{"compound": "ordered Ba0.5Sr0.5HfO3", "space_group": "Fm-3m", "system": "biaxially strained by -0.5% in the (111) plane", "method": "DFT-PBEsol", "computed smallest direct gap [eV]": 3.495}
{"compound": "zinc-blende cadmium monosulfide", "method": "PBE0@PBE", "computed smallest direct gap [eV]": 2.750, "measured": "band gap = 2.42 eV (sphalerite, 298 K)"}
{"compound": "MnFePdNi", "space_group": "Pmmm", "method": "WC", "net moment [μB per atom]": 1.85}
{"compound": "Sn2SO5", "space_group": "C2/m", "method": "DFT-r2SCAN", "remark": "doubtful: the result may have an error that comes from the set-up or the analysis", "mean distance from the Sn site to its first shell of neighbours [Å]": 2.392}
{"compound": "MgO (magnesium monoxide)", "system": "biaxially strained by -2.4% in the (001) plane", "method": "HSE06@PBE", "computed smallest direct gap [eV]": 6.489, "measured": "unstrained MgO (rocksalt, Fm-3m): band gap = 7.67 eV (direct)"}
{"compound": "vacancy-ordered double perovskite caesium hexachloroplumbate(IV)", "space_group": "Fm-3m", "method": "DFT-PBE", "lattice constant a [Å]": 10.83, "density [g/cm³]": 3.587, "mean distance to the nearest neighbour [Å]": 2.853, "shortest distance from Cl to its first shell of neighbours [Å]": 2.574, "longest distance from Cl to its first shell of neighbours [Å]": 2.574, "measured": "a = 10.42 Å (K2PtCl6 type)"}
{"compound": "SiGe", "space_group": "P-6m2", "method": "PET-OMat-S (machine-learned potential)", "remark": "without LO-TO splitting", "top optical phonon [cm⁻¹]": 448, "measured": "Si0.5Ge0.5 (diamond-type random alloy, Fd-3m): highest zone-centre phonon = 490 cm⁻¹ (film, 300 K, Raman scattering)"}
{"compound": "thortveitite-type scandium pyrosilicate", "method": "DFT-r2SCAN", "mean electron mass [electron masses]": 1.98}
{"compound": "CsPt2Se3", "space_group": "R-3m", "system": "P = 2 GPa", "method": "HSE06@PBE", "computed band gap [eV]": 1.66}
{"compound": "GaAs (gallium monoarsenide)", "method": "GW (G0W0 from PBE)", "computed band gap [eV]": 1.22, "measured": "band gap = 1.35 eV (direct)"}
{"compound": "FeB-type titanium monosilicide", "space_group": "Pnma", "system": "P = 5 GPa", "method": "DFT-PBE", "density of states within about 0.2 eV of the Fermi level [states/eV per atom]": 0.297}
{"compound": "Ga3PSb2", "space_group": "P3m1", "system": "P = 4.5 GPa", "method": "DFT-PBE", "change in volume [%]": -7.057}
{"compound": "K2PdC2", "space_group": "P-3m1", "system": "biaxially strained by -0.75% in the (10-10) plane", "method": "WC", "computed band gap [eV]": 1.28, "measured": "K2PdC2 (P-3m1): optical gap = 2.55 eV (at the absorption edge's inflection point, at an unstated temperature, by diffuse reflectance, on a powder)"}
{"compound": "ordered ZnS0.5Se0.5", "space_group": "Amm2", "method": "rev-vdW-DF2", "density [g/cm³]": 5.009, "mean distance to the nearest neighbour [Å]": 2.483, "lattice constant a [Å]": 3.590, "lattice constant b [Å]": 3.571, "lattice constant c [Å]": 12.51, "mean distance from the Zn site to its 5 nearest neighbours [Å]": 2.560}
{"compound": "WS3", "space_group": "P4/nmm", "system": "at 1 GPa", "method": "GFN1-xTB (tight binding)", "remark": "doubtful: it relaxed to a cell whose proportions differ from the given one's by over 8%", "volume [Å³ per atom]": 26.2}
{"compound": "HgBiO2", "space_group": "P4mm", "system": "P = 8 GPa", "method": "PET-MAD-S 1.6 (machine-learned potential)", "volume [Å³ per atom]": 15.6}
{"compound": "SrCuSb", "space_group": "P63/mmc", "method": "DFT-r2SCAN", "volume [Å³ per atom]": 26.2}
{"compound": "Co3Ni5Si8", "space_group": "Pm", "system": "uniaxial strain ε = -1% along [001]", "method": "GFN1-xTB (tight binding)", "energy relative to the unstrained cell [meV/atom]": 0.477, "uniaxial stress, positive in tension [GPa]": -1.081}
{"compound": "ordered TiSe0.5S0.5", "space_group": "Pmm2", "system": "biaxially strained by +3.6% in the (010) plane", "method": "DFT (LDA)", "energy relative to the unstrained cell [meV/atom]": 35.88, "mean in-plane stress, positive in tension [GPa]": 10.50}
{"compound": "Sr2HfTiO6", "space_group": "P4/m", "method": "SevenNet-0 (machine-learned potential)", "remark": "without LO-TO splitting", "top optical phonon [cm⁻¹]": 765}
{"compound": "ordered Sn0.2Si0.8C", "space_group": "I-4m2", "system": "P = 10 GPa", "method": "DFT-PBEsol", "volume [Å³ per atom]": 10.8}
{"compound": "MgGeO2", "space_group": "Cmc21", "method": "rSCAN", "remark": "doubtful: it includes the strain energy of another functional's geometry", "energy of formation [eV per atom]": -1.89}
{"compound": "TaVSe5", "space_group": "Cmcm", "system": "P = 6 GPa", "method": "rev-vdW-DF2", "density of states within about 0.4 eV of the Fermi level [states/eV per atom]": 0.695}
{"compound": "Li3Te4TaO12", "space_group": "P1", "system": "biaxially strained by -0.75% in the (001) plane", "method": "SevenNet-0 (machine-learned potential)", "energy relative to the unstrained cell [meV/atom]": 0.179, "mean in-plane stress, positive in tension [GPa]": -0.268}
{"compound": "ordered Ga0.25Sc0.75N", "space_group": "P-43m", "method": "DFT-PBEsol", "static permittivity": 12.8}
{"compound": "CuAu-I ordered In0.5Ga0.5As", "system": "biaxially strained by +1.6% in the (001) plane", "method": "DFT-r2SCAN", "computed band gap [eV]": 0.23, "measured": "In0.5Ga0.5As (alloy, F-43m): band gap = 0.72 eV (polycrystal, 300 K, direct, n = 5e16 to 2.5e18 cm-3, photoconductivity)"}
{"compound": "TiZr2NbSi4", "space_group": "Pmm2", "method": "PET-OMat-S (machine-learned potential)", "remark": "without LO-TO splitting", "top optical phonon [cm⁻¹]": 369}
{"compound": "NbPt2", "space_group": "Immm", "method": "MACE-MPA-0 (machine-learned potential)", "lowest optical phonon at the zone centre (negative if imaginary) [cm⁻¹]": 89.45}
{"compound": "ThPd2Ge2", "space_group": "I4/mmm", "method": "DFT-PBEsol", "computed band gap [eV]": 0.00}
{"compound": "Rb2Na2PCl", "space_group": "R-3m", "method": "DFT-PBE", "density [g/cm³]": 1.988, "mean distance to the nearest neighbour [Å]": 2.968, "lattice constant a [Å]": 5.837, "lattice constant c [Å]": 24.07, "mean distance from the Na site to its first shell of neighbours [Å]": 2.698}
{"compound": "Ta2Nb3C5", "space_group": "C2/m", "method": "DFT-r2SCAN", "density of states within about 0.2 eV of the Fermi level [states/eV per atom]": 0.324}
{"compound": "Sn2CSi5", "space_group": "Cmm2", "method": "PET-OMat-S (machine-learned potential)", "energy of formation [eV per atom]": 0.33}